Al3AuY3 in C2/m; r2SCAN; elastic stiffness constant C44: 59.4 GPa; elastic stiffness constant C55: 40.7 GPa; elastic stiffness constant C66: 43.4 GPa; elastic stiffness constant C15: -1.2 GPa; elastic stiffness constant C25: 3.5 GPa; elastic stiffness constant C35: 2.9 GPa
HfGeSe6 in C2/m; r2SCAN+rVV10; hafnium 5d occupation number per atom: 2.9; germanium 4s occupation number per atom: 1.6; occupied Ge 4s band center relative to the valence band maximum: -8.12 eV; germanium 4p occupation number per atom: 2.1; selenium 4p occupation number per atom: 4.2; occupied Se 4p band center relative to the valence band maximum: -3.12 eV
NbAg3I2F6 in C2/m; r2SCAN; calculated energy band gap: 2.50 eV
ZnCo6Fe5 in Immm; r2SCAN; shear elastic modulus: 116 GPa; Young's modulus: 293 GPa; Poisson ratio: 0.26; density ρ: 8.49 g/cm^3; bulk modulus: 208 GPa; elastic anisotropy (universal index): 0.60
ScVFe in Imma; r2SCAN; shortest V–Fe bond length: 2.55 angstrom; shortest Sc–Fe bond length: 2.96 angstrom
Al2PtEuGe in I4mm; r2SCAN; absolute local spin moment on Eu including SOC: 6.70 μB
Hg2Co2O2(SO4)2·H2O in Pbcm; HSE06; calculated lowest direct bandgap: 3.34 eV; calculated electronic band gap Eg with SOC included: 3.34 eV
Li2O2 in P-6m2; r2SCAN; shear elastic modulus: 38.9 GPa; Young's modulus: 100 GPa; Poisson ratio: 0.29; density ρ: 2.33 g/cm^3; bulk modulus: 80.4 GPa; elastic anisotropy (universal index): 6.2; vs measured: Li2O2 (P63/mmc): bulk modulus = 94.77 GPa (powder, synchrotron XRD in a diamond anvil cell to 57 GPa); Li2O2 (hexagonal, P63/mmc): density = 2.363 g/cm³
Au2SrP in I-4m2; r2SCAN; Drude plasma energy ħΩ_p: 3.32 eV; Fermi velocity vF (rms): 4.20 ×10⁵ m/s; electrical resistivity times electron MFP: 21.0 ×10⁻¹⁶ Ω m²; min. plasma freq.: 2.83 eV; ħω_p (max): 4.13 eV; product of bulk resistivity and mean free path (ρ0λ) along the optimal axis: 16.2 ×10⁻¹⁶ Ω m²
CuRu5Sc6 in Immm; r2SCAN; imaginary part of the interband dielectric function at 3 eV: 14; imaginary part of the interband dielectric function at 5 eV: 12
CrK3Rb3Br8 in C2/m; r2SCAN+U+rVV10; EFG Vzz (Cr): -7.24 ×10²¹ V/m²; Cr-site field-gradient asymmetry parameter: 0.01; absolute value of eQV_zz/h at the chromium nucleus: 26.3 MHz; frequency of the uppermost Cr NQR line: 13.1 MHz
B2 NaH; HSE06; calculated lowest direct bandgap: 5.72 eV; calculated electronic band gap Eg with SOC included: 1.88 eV